DFT results

Compound, Symmetry, System, measured, Theory, Remark, Computed band gap [eV]
NbSnS2Se2, P-6m2, -, -, LDA, -, 0.00
BaSrRuO4, I4mm, +2% biaxial strain in the (001) plane, -, PBEsol, -, 0.00
α-quartz silica, P3_221, +2.4% uniaxial strain along [0001], "unstrained SiO2 (quartz, P3121): band gap 9.0 eV (approximate)", GW (G0W0 from PBE), -, 8.80
ordered SnS1.25Se0.75, Cm, +1.6% uniaxial strain along [100], "unstrained SnS1.25Se0.75 (alloy, P-3m1): optical gap 1.71 eV (300 K, piezoreflectance)", PBE, -, 0.56
EuAu2Sn, Fm-3m, "+2.4% biaxial strain in the (110) plane, other dimensions held", -, PBEsol, -, 0.00
ordered Ge0.375Si0.625, P3m1, -3% biaxial strain in the (0001) plane, -, GFN1-xTB (tight binding), doubtful: the gap is so narrow that the bands may be crossed or inverted, 0.09
Mn3Sn, P6_3/mmc, spins alternating (0001) planes, "Mn3Sn (P63/mmc): band gap 0 eV (a metal, no gap)", RPBE, -, 0.00
MgTe (magnesium telluride), F-43m, -, band gap 3.6 eV, GW (G0W0 from PBEsol), -, 3.50